DFT results

GaPdMg (#107) was studied in RPA@r2SCAN (remark: doubtful: it includes the strain energy of another functional's geometry), where its formation energy from the elements equals -0.58 eV/atom. IrMn (P4/mmm) (+3.6% shear strain between [110] and [001]) was studied in PBEsol, where its DOS within ~0.4 eV of EF equals 0.989 states/eV per atom, its maximum atom-resolved spin moment equals 2.021 μB, its strain energy per atom equals 11.98 meV atom⁻¹ and its shear stress σs equals 8.428 GPa. In experiments on BiTaO4 (P-1), the band gap is 3.06 eV (powder, UV-vis diffuse reflectance). bismuth tantalate (BiTaO₄) (#36) was studied in r2SCANh, where its calculated band gap equals 3.93 eV. niobium diphosphide (NbP₂) (#12) ((010) plane strained biaxially by -1%) was studied in HISS, where its calculated band gap equals 0.00 eV. Within DD-RSH-CAM, NbPbCaNaO₆ (#216) (constrained to the NaSrPbNbO₆ lattice) is found to have a calculated band gap of 4.43 eV. Within r²SCAN, Al₅CoRu₅Nb (#119) is found to have a DOS within ~0.4 eV of EF of 0.531 states/eV per atom, a Voigt–Reuss–Hill shear modulus of 119.7 GPa, an E_Hill of 304.4 GPa, an elastic stiffness c11 of 383.7 GPa, an elastic stiffness c12 of 130.4 GPa and an elastic stiffness c13 of 147.8 GPa. ordered Hf₀.₂₅Zr₀.₇₅P (#187) (P6̄m2 chemical order, 15% hetero-pairs) was studied in r²SCAN, where its density ρ equals 6.465 g/cc, its mean NN distance equals 2.611 Å, its unit cell dimension a equals 3.697 Å and its c lattice constant equals 25.00 Å. Within r²SCAN, MgBe4SSe4 (R3m) (+3% biaxial strain in the (10-10) plane) is found to have a c lattice constant of 47.53 Å, a density ρ of 3.557 g/cc, a mean NN distance of 2.254 Å, a shortest Mg–neighbor distance in the first coordination shell of 2.472 Å, a maximum first-shell Mg–neighbour separation r_max of 2.649 Å and an out-of-plane strain ε⊥ for the (101̄0) orientation of -1.673 %. In the lab, unstrained SiO2 (P3121) shows a volume of 12.58 Å³/atom (diffraction). Within r2SCAN+D4, SiO2 (P6322) (-2.4% uniaxial strain along [0001]) is found to have a volume of 15.5 A^3/atom. Experimentally, S (Fddd) at ambient pressure has a band gap of 2.5 eV. Within HSE06+D3(BJ), S (P41212) (at 4 GPa) is found to have a calculated band gap of 0.00 eV. NiW₅Nb₆ (#71) was studied in LDA, where its DOS within ~0.4 eV of EF equals 0.751 states/eV per atom. Within r²SCAN, Ru₂MnMg (#166) ((0001) plane strained biaxially by +3%) is found to have a DOS within ~0.4 eV of EF of 1.053 states/eV per atom, a maximum atom-resolved spin moment of 3.321 μB, a strain energy per atom of 25.80 meV atom⁻¹ and an average in-plane normal stress (+ tensile, − compressive) of 9.386 GPa. NbBaB₄ (#191) was studied in PBEsol, where its formation energy from the elements equals -0.38 eV/atom. Au₂Rh₂Ba₄CN (#139) was studied in r²SCAN, where its calculated band gap equals 0.00 eV. Within LDA, W3Sn (Pm-3n) is found to have a DOS within ~0.2 eV of EF of 0.503 states/eV per atom. Within mTASK, Cs3H2F (I4/mmm) is found to have an electron effective mass of 0.62 m0.